DFT results

DFT (r2SCAN) run on tetragonal NbSrNO2 in No. 99, Si incorporated on the N sublattice, 1 out of 8 finished: substitution energy = 5.71 eV
HSE12s run on tetragonal Fe2LuSi2 in No. 139 finished: density of states within about 0.2 eV of the Fermi level = 0.481 states/eV per atom
r2SCAN+rVV10 run on trigonal Nb2CSSe in No. 156, 2D sheet, 2-layer (remark: doubtful) finished: work function = 5.18 eV
r2SCAN+SOC run on (110) monoclinic MoW5 surface in No. 12, 12.0 Å thin film finished: calculated band gap = 0.00 eV
DFT (PBEsol) run on rhombohedral Al3IrMg2 in No. 166, neutral H interstitial defect, 24-atom supercell, elemental reference states finished: formation energy = 0.34 eV
DFT (PBEsol) run on cubic ZnRhRuTi in No. 216 finished: density of states within about 0.2 eV of the Fermi level = 0.809 states/eV per atom, mean Fermi velocity = 3.398 10⁵ m/s, shear modulus (Hill average) = 85.84 GPa, Young's modulus (Hill average) = 227.8 GPa, elastic constant C11 = 305.8 GPa, elastic constant C12 = 175.6 GPa
DFT-LDA run on orthorhombic ordered GeS0.5Se0.5 in No. 26, 2D sheet, 2-layer finished: calculated smallest direct gap = 0.871 eV [lab value: bulk GeS0.5Se0.5 (alloy, Pnma): smallest direct gap = 1.38 eV (polarised absorption and photoreflectance)]
hybrid DFT (HSE06) run on monoclinic Pb5MgSSe5 in No. 10, P incorporated on the Se sublattice (next to 6 Pb), 1 out of 10 finished: substitution energy = 1.97 eV
DFT (PBEsol) run on (100) tetragonal SnCrO4 surface in No. 119, 3.8 Å thin film finished: surface energy = 0.69 J/m²
hybrid DFT (HSE06) run on hexagonal PtMn3Nb2 in No. 194, Ni incorporated on the Pt sublattice, 1 out of 6 finished: substitution energy = 1.09 eV
DFT-LDA run on hexagonal Ti3GeN2 in No. 194, neutral Ge vacancy, cell size N_atoms = 48 finished: density of states within about 0.4 eV of the Fermi level = 0.511 states/eV per atom
SCAN+rVV10 run on rhombohedral Sb2Se2Te in No. 166, Fe incorporated on the Sb sublattice, 1 out of 14 finished: net spin moment of the cell = 5 μB, largest spin moment on one atom = 3.588 μB
DFT (PBEsol) run on TaSi2 in P3112, Fe substituting for Si, 1 in 18 finished: density of states within about 0.4 eV of the Fermi level = 0.353 states/eV per atom, spin polarisation near the Fermi level = -12.34 %, net spin moment of the cell = 2.602 μB, largest spin moment on one atom = 2.272 μB
DFT (r2SCAN) run on (110) tetragonal ordered In0.5Al0.5P surface in No. 122, 8.0 Å thin film finished: ionization potential = 5.79 eV
optB88-vdW run on Mg2Zn3S4Se in Cm, neutral Zn vacancy (next to 4 S), 30-atom cell (remark: doubtful: the moment doesn't fit the electron count, so bands are partly filled on this k-mesh) finished: net spin moment of the cell = 1.489 μB, largest spin moment on one atom = 0.209 μB
DFT (r2SCAN) run on (110) tetragonal HgSb2 surface in No. 141, 6.2 Å thin film finished: mean distance to the nearest neighbour = 2.878 Å, distance between the film's outermost nuclei = 4.081 Å, shortest distance between two atoms = 2.816 Å